Simulation summary

Janus PtSSe (P3m1) by LDA (VWN) (remark: doubtful) → density of states within about 0.2 eV of the Fermi level 0.169 states/eV per atom
(110) NbN surface (I41md), 5.1 Å film by r2SCAN → mean distance to the nearest neighbour 2.115 Å, distance between the film's outermost nuclei 4.015 Å, shortest distance between two atoms 2.092 Å
TlI (I4/mmm), Tl-site Zn, under +1% of biaxial strain in the (001) plane, 1 in 16 by PBE → lattice constant a 5.089 Å, lattice constant c 7.039 Å, mean distance from the doped site to its 6 nearest neighbours 3.480 Å, change in volume per atom -1.028 %
FeCl3, Fe-site Zr in a sheet, 1 in 8 by HSE06 → ionization potential 6.57 eV
(100) NiPdGe2 surface (Pmn21), 7.1 Å film by LDA (remark: doubtful: it includes the strain energy of another functional's geometry) → surface energy 1.52 J/m2
K4Mg3NiF12 (Im-3m) by PET-OMat-S+D3(BJ) (machine-learned potential) → bulk modulus 73 GPa
(001) CuP2 surface (P21/c), 10.5 Å film by PBE → calculated band gap 0.00 eV [expt.: bulk CuP2 (P21/c): band gap = 1.55 eV (optical absorption edge at room temperature)]
ordered Mg0.5Zn0.5O (R-3m), neutral Zn vacancy, 32-atom cell by PBE → net spin moment of the cell 2 μB, largest spin moment on one atom 0.246 μB
Y2Sc2InN5 (I4/mmm), (110) surface, 7.1 Å film by PBE → ionization potential 3.50 eV
beta-Ge3N4 (P63/m), neutral N vacancy (site 1 of 2), 28-atom cell by WC (remark: doubtful) → net spin moment of the cell 0.386 μB, largest spin moment on one atom 0.091 μB
(100) Be2Cd3S4Te surface (I-4m2), 7.7 Å film by r2SCAN+D3(BJ) → electron affinity 3.49 eV
(001) ZrO2 surface (Pnma), 19.4 Å film by r2SCAN → electron affinity 2.06 eV [expt.: ZrO2 (phase not stated): electron affinity = 2.07 eV]